Calculated properties

crystal & symmetry & system & functional & remark & result \\
\hline
ordered Mg₀.₇₅Zn₀.₂₅O & No. 139 & ion: Mn2+, site: Mg & a hybrid's calculation of manganese's light (HSE06 ΔSCF on r2SCAN+U's structure, scaled to measurement) & - & Mn²⁺ emission energy 1.67 eV \\
RbK₂₈Li₃Si₃₂ & No. 148 & no spin & r2SCAN+rVV10 & - & crystallographic density Dx 1.78 g/cm^3; crystal binding energy relative to isolated atoms 3.05 eV/atom \\
ZnAl₂SiP₄ & No. 121 & - & derived from HSE06, and from the study of doping limits (r2SCAN, against HSE06's band edges) & - & width of the Fermi-level window between the doping limits 1.41 eV \\
YMn₁₁Ge₁₁O₃₃(BO₃) & No. 1 & - & HSE & the magnetic order is undecided & net spin moment 0.1 μB per atom \\
ordered AlSb₀.₅As₀.₅ & No. 156 & - & r2SCAN+rVV10 & - & volume per atom 26 Å³/atom \\
KCuNpS₃ & No. 63 & - & HSE & - & ΔEf -1.5 eV/atom \\
GAG garnet & - & - & PBEsol, at the ground state's structure & - & estimated energy separation from the Ce³⁺ 5d state to the conduction band minimum 0.57 eV \\
TaAsO₄ & No. 33 & - & r²SCAN & - & crystallographic density Dx 6.67 g/cm^3; energy relative to the most stable decomposition products 34 meV atom⁻¹; crystal binding energy relative to isolated atoms 6.00 eV/atom \\
Pb₂Sc₄HfO₁₂ & No. 2 & - & r²SCAN & - & ΔEf -2.9 eV/atom \\
LaRh2As & Cmcm & - & HSE & - & calculated energy gap 0.0 eV \\
LiInO2 & R-3m & - & HSE & - & net spin moment 0.0 μB per atom \\
CrSnAsO₆ & No. 102 & - & r2SCAN+U & - & volume per atom 10 Å³/atom \\
Ba2Fe2O5 & P21 & - & r2SCAN+U & - & shear modulus G 47 GPa; elastic modulus (E) 119 GPa \\
RaLa₂₄As₂₃ & No. 126 & - & r2SCAN+rVV10 & - & ΔEf -1.5 eV/atom \\
TlAgMgCdSe₄ & No. 112 & no spin & r²SCAN & - & volume per atom 28 Å³/atom \\
FeIr4 & I4/m & (121) surface & r²SCAN & - & work function 5.3 eV \\